Computed values

| compound | symmetry | case | functional | result | expt. |
|---|---|---|---|---|---|
| ordered K$_{0.75}$Na$_{0.25}$GaO$_{2}$ | P2$_{1}$/c, No. 14 | - | r2SCAN | cell volume per atom 14.4 Å³ per atom | - |
| Ca$_{2}$AgNi$_{2}$(AsO$_{4}$)$_{3}$ | P2$_{1}$/c, No. 14 | - | r2SCAN+U | calculated bandgap energy 2.66 eV | - |
| YBO$_{3}$ | R32, No. 155 | - | r2SCAN+rVV10 | shear modulus 39 GPa; tensile modulus 108 GPa | - |
| TiNiZn$_{2}$ | Fm$\bar{3}$m, No. 225 | - | r2SCAN | cell volume per atom 13.1 Å³ per atom | - |
| MgAlIrS$_{4}$ | Imma, No. 74 | - | HSE06 | calculated minimum direct energy gap 2.64 eV; calculated E$_{gap}$ with SO coupling 2.46 eV | - |
| Cs$_{3}$NaAg$_{2}$Si$_{3}$Te$_{9}$ | P2$_{1}$3, No. 198 | - | r2SCAN+rVV10 | calculated density 4.47 g/cm^3; E$_{hull}$ (compound itself excluded from the hull) 66 meV/atom; E$_{coh}$ 3.12 eV/atom | - |
| CsRbPbSi | I4$_{1}$/a, No. 88 | - | r2SCAN | calculated density 4.58 g/cm^3; E$_{hull}$ (compound itself excluded from the hull) 13 meV/atom; E$_{coh}$ 2.48 eV/atom | - |
| NiSn$_{3}$ | P6$_{3}$/m, No. 176 | - | r2SCAN | calculated density 7.90 g/cm^3; E$_{hull}$ (compound itself excluded from the hull) 169 meV/atom; E$_{coh}$ 3.54 eV/atom; total density of states (TDOS) at E$_{F}$ 0.35 per eV per atom | - |
| Ca$_{6}$FeN$_{5}$ | R3c, No. 161 | - | r2SCAN | cell volume per atom 17.4 Å³ per atom | - |
| Cd$_{2}$InSbTe$_{2}$ | Pmn2$_{1}$, No. 31 | - | HSE06 | calculated bandgap energy 0.96 eV | - |
| CdAlSbTe | R3m | - | HSE06 | calculated bandgap energy 1.78 eV | - |
| zircon-type LuVO$_{4}$ | - | - | HSE06 | cell volume per atom 12.8 Å³ per atom | volume = 12.80 Å³/atom (298 K, diffraction) |
| CdSiSb2 | I-42d | temperature: 300 | Boltzmann equation in PET-MAD, on a structure that the potential relaxed and DFT didn't | fractional contribution of the wave-like channel to κ$_{ph}$ at T = 300 K from the BTE using a machine-learning potential (MLP) 1.00 %; fraction of the scattering of heat-carrying phonons arising from four-phonon (4ph) processes at 300 K in a Boltzmann transport calculation with a machine learning interatomic potential (MLIP) 16.0 %; mean free path above which phonons carry half of the heat at 300 K (Boltzmann transport, machine-learned potential) 211.8 nm; κ$_{L}$ along a at 300 K (MLIP, BTE) 8.07 W/m·K; κ$_{lat}$ along the b axis at 300 K from the phonon Boltzmann equation with a machine-learned potential 8.07 W/m·K; κ$_{L}$ along c at 300 K (MLIP-BTE) 7.48 W/m·K | - |
| Ti$_{2}$Be$_{3}$Ge | P6$_{3}$/mmc, No. 194 | - | r2SCAN | cell volume per atom 11.9 Å³ per atom | - |
| K$_{2}$Na$_{2}$Ta$_{3}$WO$_{12}$ | R3m, No. 160 | - | r2SCAN | shear modulus 125 GPa; tensile modulus 313 GPa | - |
| MgTaNb$_{2}$O$_{3}$ | P4/mmm, No. 123 | - | r2SCAN | maximum local moment m$_{max}$ 0.44 μB; saturation magnetic polarisation J$_{s}$ 0.00 T; absolute spin polarisation at the Fermi level 0.00 %; energetic preference for ferromagnetism over the lowest-lying alternative ordering -41 meV per magnetic atom | - |
| W$_{5}$Mo | Cmmm, No. 65 | (110) slab | r2SCAN+rVV10 | specific surface energy 4.17 J/m^2 | - |
| Tl$_{4}$Zr$_{3}$Se$_{8}$ | R$\bar{3}$m, No. 166 | - | r2SCAN+rVV10 | magnetization M 0.00 μB per atom | - |
| Cu$_{2}$V$_{2}$O$_{7}$ | P2$_{1}$/c, No. 14 | gap: HSE06, wavelength: 193, period: 100, width: 30, height: 150 | Meep, on r2SCAN+U with the gap of HSE06 | wire-grid polarizer extinction ratio at 193 nm 50.4 dB; wire-grid polarizer transmittance at 193 nm 27 % | - |
| RbBaYWO$_{6}$ | P4/nmm, No. 129 | - | r2SCAN | bulk modulus B$_{0}$ 142 GPa | - |
| ScAlO$_{3}$ | R3m, No. 160 | - | DD-r2SCANH | minimum direct energy gap less the fundamental gap with the dielectric-dependent hybrid DD-r²SCANH 0.43 eV | - |
| CaNiO$_{3}$ | Cmcm, No. 63 | - | r2SCAN | magnetization M 0.00 μB per atom | - |
| CoFe$_{2}$S$_{3}$ | Pmmn, No. 59 | - | r2SCAN | cell volume per atom 19.0 Å³ per atom | - |
| AgBeAuSiTe4 | I-4 | temperature: 300 | r2SCAN | lattice thermal conductivity along [001] at 300 K obtained by solving the BTE with r2SCAN force constants 0.40 W/m·K | - |